r²SCAN+U predicts that CsCo(SO4)2 in P-1, No. 2 has a volume of 15.1 Å³/atom.
r²SCAN+rVV10 gives Rb2TeSe2 in Cmc21, No. 36 a volume of 34.5 Å³/atom.
r²SCAN+rVV10 gives BeBrF in C2221, No. 20 a volume of 17.3 Å³/atom.
GGA-PBE gives half-Heusler TaCoSb a volume of 17.7 Å³/atom.
r²SCAN+U predicts that VO(AsO4) in Cc has a volume of 12.5 Å³/atom. Experimentally, VO(AsO4) (P21/c) has a volume of 11.92 Å³/atom (298 K, diffraction).
r²SCAN+U predicts that CsCaMoF5 in Pmmm, No. 47 has a volume of 21.5 Å³/atom.
r2SCAN meta-GGA gives Sr2Si(CN2)4 in I-4, No. 82 a volume of 14.4 Å³/atom.
r²SCAN0 gives pseudowollastonite-type SrSiO3 a volume of 14.7 Å³/atom. When it is measured, the volume is 14.92 Å³/atom (293 K, diffraction).
r²SCAN+rVV10 gives MoOCl2 in C2/m a volume of 19.0 Å³/atom.
r²SCANh gives m-HfO2 a volume of 11.5 Å³/atom. In the lab, it shows a volume of 11.53 Å³/atom (diffraction).
r2SCAN meta-GGA gives Cu3Ni4O7 in R3, No. 146 a volume of 9.2 Å³/atom.
GGA-PBE gives Sc2MoB6 in R-3m, No. 166 a volume of 9.3 Å³/atom.
r2SCAN meta-GGA predicts that TlBeF4 in P-3 has a volume of 14.7 Å³/atom.
r2SCAN meta-GGA gives SrV2B6 in Immm, No. 71 a volume of 10.0 Å³/atom.
r2SCAN meta-GGA predicts that Ag2CdO2 in P41212, No. 92 has a volume of 16.2 Å³/atom.
GGA-PBE predicts that KSrBi in P4/nmm, No. 129 has a volume of 46.9 Å³/atom.
r2SCAN meta-GGA gives LiLuO2 in C2/c, No. 15 a volume of 11.8 Å³/atom.
r2SCAN meta-GGA gives CaLu4Au5 in Cmcm, No. 63 a volume of 22.7 Å³/atom.
r2SCAN meta-GGA predicts that MgTi2O2 in R-3m, No. 166 has a volume of 11.0 Å³/atom.
r2SCAN meta-GGA predicts that FeNpO4 in P2/c, No. 13 has a volume of 11.6 Å³/atom.
r²SCAN+U predicts that NiMn2F6 in P-1, No. 2 has a volume of 12.4 Å³/atom.
r²SCAN+rVV10 predicts that GdBiI6 in P-31c, No. 163 has a volume of 43.0 Å³/atom.
GGA-PBE gives Zr4Ge3As in Pm-3m, No. 221 a volume of 20.5 Å³/atom.
r2SCAN meta-GGA predicts that Y2TeI4 in C2/m, No. 12 has a volume of 38.1 Å³/atom.